Task: estimate the PBE result for HfZrN2 in No. 187.
Answer: lattice parameter a 3.171 Å, c-axis length 5.469 Å, crystallographic density D_x 10.38 g/cc and average nearest-neighbour interatomic distance 2.278 Å

Task: estimate the LAK result for Mn4SSeTe2 in R3m.
Answer: maximum spin magnetic moment on a single atom 4.514 μ_B

Task: estimate the PBE+D3(BJ) result for MoAsF in No. 160 (+0.75% uniaxial strain along [1-100]) (remark: doubtful).
Answer: effective mass of electrons 0.88 m₀

Q: What does PW91 give for AgNiAsBr in No. 160 (at 4.5 GPa)?
A: The V/N is 19.1 Å³ per atom.

Task: estimate the SevenNet-0 (machine-learned potential) result for IrAu in Pm-3m.
Answer: enthalpy of formation 0.48 eV/atom

Q: What does PBE+D3(BJ) give for 1T-SnSSe (remark: doubtful)?
A: The V/N is 24.0 Å³ per atom.

Q: What does PBEsol give for Bi3AsS3 in No. 160?
A: The V/N is 28.5 Å³ per atom.

Task: estimate the GW (G₀W₀@PBE) result for LaNbO4 in P-4m2 (on the lattice of YNbO4).
Answer: theoretical E_g^dir 2.227 eV
Experiment gives unstrained LaNbO4 (monoclinic fergusonite, C2/c) a band gap of 4.35 eV (powder, UV-vis diffuse reflectance).

Task: estimate the r2SCAN result for TaSi2C3 in No. 119.
Answer: density of states within about 0.2 eV of the Fermi energy 0.359 states/eV per atom

Task: estimate the LAK result for chalcopyrite AgGaS2 (remark: doubtful: it includes the strain energy of another functional's geometry).
Answer: enthalpy of formation -0.75 eV/atom
Measurements on AgGaS2 (I-42d) find a formation enthalpy of -302.8 kJ/mol (298 K, EMF).

Q: What does PET-OMAD-S (machine-learned potential) give for Ba2ZrTiO6 in No. 123 (+2% uniaxial strain along [001], other dimensions held)?
A: The E(ε) − E(0) is 4.714 meV/atom and the uniaxial stress (+ tensile, − compressive) is 5.390 GPa.

Q: What does PBEsol give for TiHf2Si6 in C222 (on the lattice of TiTa2Si6)?
A: The theoretical band gap E_g is 0.00 eV.

Task: estimate the PBE result for PdCo2NiO4 in P2/m.
Answer: V/N 10.1 Å³ per atom

Task: estimate the r2SCAN result for TlMnPO4 in P21/c.
Answer: maximum spin magnetic moment on a single atom 4.540 μ_B

Q: What does PBEsol give for orthorhombic PtSi in Pnma?
A: The V/N is 14.9 Å³ per atom.
When PtSi (Pnma) is measured, the volume is 14.79 Å³/atom (diffraction).

Q: What does r2SCAN+D3(BJ) give for β-InSe in P63/mmc?
A: The V/N is 29.7 Å³ per atom.

Task: estimate the r2SCAN result for CsBa2AsBr2 in No. 187.
Answer: lowest zone-center optical phonon frequency (negative if imaginary) 32.78 1/cm and mean high-frequency relative permittivity 4.373

Task: estimate the PBEsol result for IrMn in No. 12 (-1.5% biaxial strain in the (001) plane).
Answer: V/N 12.7 Å³ per atom
As measured, unstrained IrMn (P4/mmm) has a volume of 13.53 Å³/atom (diffraction).

Q: What does HSE06@PBE give for CuPt-ordered InGaP2 (+0.75% biaxial strain in the (0001) plane)?
A: The theoretical E_g^dir is 1.166 eV.
In experiments on unstrained Ga0.5In0.5P (CuPt-ordered, R3m), the band gap is 1.85 eV (298 K, ordered alloy, smallest gap observed).

Q: What does PBE give for Fe9Pt2Ge in No. 65 (-0.5% uniaxial strain along [100])?
A: The V/N is 12.6 Å³ per atom.

Q: What does PBEsol give for K2PdCl4 in No. 139?
A: The theoretical band gap E_g is 0.00 eV.
In experiments on K2PdCl4 (P4/mmm), the optical gap is 1.83 eV (single crystal, 8 K, optical absorption).

Q: What does PET-OMat-S (machine-learned potential) give for Fe2Pd3 in No. 139?
A: The V/N is 14.5 Å³ per atom.

Task: estimate the PET-MAD-S 1.6 (machine-learned potential) result for Sn2CGe in No. 8.
Answer: Debye temperature Θ_D from the average sound velocity 313.1 K

Q: What does TPSS give for Rb2AgI3 in No. 164?
A: The theoretical band gap E_g is 2.69 eV.

Q: What does PET-MAD-S 1.6+D3(BJ) (machine-learned potential) give for wurtzite AlSb in No. 186 (-2.25% biaxial strain in the (10-10) plane)?
A: The lowest zone-center optical phonon frequency (negative if imaginary) is 45.53 1/cm.

Q: What does PBEsol give for AlBNAs in No. 156?
A: The theoretical E_g^dir is 0.359 eV.

Task: estimate the MACE-MPA-0 (machine-learned potential) result for InFeSe2 in No. 140.
Answer: enthalpy of formation -0.19 eV/atom

Q: What does PBEsol give for an ultrathin sheet of As2Se3 (+1.2% uniaxial strain in its plane, at right angles to a shortest lattice vector)?
A: The electron affinity is 4.62 eV.

Q: What does LDA give for AgCu5Cl6 in No. 156?
A: The enthalpy of formation is -0.53 eV/atom.

Task: estimate the rev-vdW-DF2 result for InGaSbCl in P3m1.
Answer: crystallographic density D_x 4.737 g/cc, average nearest-neighbour interatomic distance 2.736 Å, lattice parameter a 3.710 Å, c-axis length 20.10 Å and mean Cl-site bond distance (CN = 3) 2.733 Å

Task: estimate the PBE result for RbKCa2F6 in Fm-3m.
Answer: enthalpy of formation -3.45 eV/atom

Q: What does PET-OMAD-S (machine-learned potential) give for h-MgO in P63/mmc?
A: The V/N is 11.1 Å³ per atom.
Experiment gives MgO (Fm-3m) a volume of 9.34 Å³/atom (300 K, diffraction).